DFT results

Calculations on NaMnF4 (P2_1/c, monoclinic) with PBEsol+U yield a max. atomic spin moment ms of 3.781 Bohr magnetons. Measurements on NaMnF4 (P21/c) find an ordered moment of 3.52 μB (for Mn, 4 K, neutron powder diffraction).

Calculations on a neutral Mo vacancy in MoP (P3m1) (under +2.4% of biaxial strain in the (0001) plane, 36-atom cell) with PBEsol yield an average nearest-neighbor outward relaxation at the defect site of -0.036 Å and a largest host-atom relaxation distance of 0.043 Å.

Calculations on the (11-20) surface of SnSi2Ge3 (P3m1) (4.1 Å film, hydrogen-capped) with PBEsol yield an electron affinity of 3.0 eV.

With PBE+D3(BJ), we obtain for WReSe4 (P-1, triclinic) an average volume per atom of 21 Å³ per atom.

Calculations on a (10-11)-oriented surface of IrCo6 (R-3, rhombohedral) (12.5 Å film) with PBEsol yield a work function φ of 4.5 eV.

Calculations on a (100)-oriented surface of TiW4 (C2/m, monoclinic) (12.8 Å film) with PBE yield a DOS near EF (about ±0.2 eV) of 0.684 states/eV per atom.

Calculations on AgHgLi6 (P4/mmm, tetragonal) with PBE (remark: doubtful) yield an E_mix (ref. HgLi3 and AgLi3, both Fm-3m) of 6.298 meV/atom.

Calculations on a sheet of GeSb2Te4 (R3m) (1 layer) with r²SCAN+rVV10 (remark: doubtful) yield an electron affinity of 4.2 eV.

Calculations on La substituting for Mg (site 1 of 2) in MgZnO2 (R3m) (1 in 8) with PBEsol yield a ΔE_sub of 0.4 eV.

With PBE, we obtain for a neutral gallium monovacancy (V_Ga) in chalcopyrite CuGaSe2 (I-42d, tetragonal) (32-atom cell, from the pure elements) a formation energy E_f of 2.3 eV.

With PET-MAD-S 1.6 (machine-learned potential), we obtain for a neutral carbon monovacancy (V_C) (next to 3 Nb and 3 Ta) in Ta2NbC3 (P-3m1, trigonal) (24-atom cell, from the pure elements) a formation energy E_f of 0.5 eV.

With PBEsol, we obtain for a neutral sulfur monovacancy (V_S) (site 1 of 2) in ordered In1.5Ga0.5S3 (R3, rhombohedral) (30-atom cell, from the pure elements) (remark: doubtful) a formation energy E_f of 1.6 eV.

With PBE, we obtain for Pb4Zr2HfSnO12 (I4mm, tetragonal) an average volume per atom of 15 Å³ per atom.

Calculations on a two-dimensional (2D) nanosheet of InTe (P6_3/mmc, hexagonal) (2 layers) with PBE+D3(BJ) yield an electron affinity of 4.1 eV.

With rigid-ion Morse (force field), we obtain for a (110)-oriented surface of antifluorite Li2O (13.1 Å film) a surface energy of 0.9 J m⁻².

With PBEsol, we obtain for antimony incorporated on the tellurium sublattice (Sb_Te) (next to 1 Hg and 3 Zn) in ordered Hg0.5Zn0.5Te (P3m1, trigonal) (1 in 18) a unit cell dimension a of 4.414 Å, a lattice constant c of 7.347 Å, an average distance from the impurity site to the 4 nearest atoms of 2.614 Å and a relative change in mean atomic volume of -0.695 %.

With PET-MAD-S 1.6 (machine-learned potential), we obtain for a (10-10)-oriented surface of YRe2 (P6_3/mmc, hexagonal) (4.7 Å film) a surface energy of 2.2 J m⁻².

With SevenNet-l3i5 (machine-learned potential), we obtain for Al10InGaN12 (C2/m) an average volume per atom of 9 Å³ per atom.

With PBE+D3(BJ), we obtain for a two-dimensional (2D) nanosheet of InGaSeTe (R3m, rhombohedral) (1 layer) a theoretical Eg (direct) of 1.734 eV.

Calculations on a (100)-oriented surface of YTaGa6 (I4mm, tetragonal) (10.0 Å film) with r²SCAN yield a DOS near EF (about ±0.2 eV) of 0.388 states/eV per atom.

With PBEsol, we obtain for HfSn3Ge2Si2O16 (C2) an average volume per atom of 10 Å³ per atom.

With PBEsol, we obtain for InAlS3 (R32, rhombohedral) an average volume per atom of 19 Å³ per atom.

Calculations on B substituting for Si (next to 4 N) in La2Si3N4O3 (P-421m) (8.33% B) with SCAN yield a theoretical largest Eg near the Fermi energy of 2.755 eV and a theoretical E_LUMO − E_HOMO of 0.278 eV.

With r²SCAN+D3(BJ), we obtain for Ge3Si3P4As2 (Cm, monoclinic) (remark: doubtful: it includes the strain energy of another functional's geometry) a heat of formation of -0.1 eV per atom.